Simulation summary

- Li1 Na1 Nb2 O6 (R3, no. 146): DFT (PBE) frequency of the highest optical mode at Γ in the computed cell 866.5 cm-1, mixing enthalpy with respect to R3c LiNbO3 and R3c NaNbO3 15.55 meV atom⁻¹
- C2 W1 Zr1 (P-6m2, no. 187): DFT (PBEsol) minimum optical phonon frequency ω_min at the Γ point (imaginary modes negative) 169.9 cm-1
- C (R-3m, no. 166), two-dimensional crystal, 4-layer: LAK E_vac − EF 4.26 eV; vs expt.: C (graphene, P63/mmc): work function 4.6 eV (monolayer)
- (100)-oriented Pb4 Se3 Te1 surface (C2/m, no. 12), thickness t = 7.1 Å: revPBE theoretical minimum vertical band gap 0.463 eV
- (110)-oriented B2 Fe1 Ni3 surface (Fmm2, no. 42), thickness t = 5.4 Å: DFT (PBE) surface energy 2.33 J/m2
- Al5 As6 In2 P1 (P1, no. 1), neutral As vacancy (V_{As}) (site 2 of 6), supercell of 28 atoms: DFT (PBEsol) (remark: doubtful) net μ_spin per cell 0.255 Bohr magnetons, maximum spin magnetic moment on a single atom 0.021 Bohr magnetons
- (110)-oriented L10 PtFe surface (P4/mmm, no. 123), thickness t = 3.8 Å: DFT (PBEsol) magnetic moment 1.79 μB per atom
- (11-20)-oriented Al1 B1 N2 surface (R3m, no. 160), thickness t = 4.3 Å: DFT (PBEsol) (remark: doubtful: it includes the strain energy of another functional's geometry) surface energy 1.81 J/m2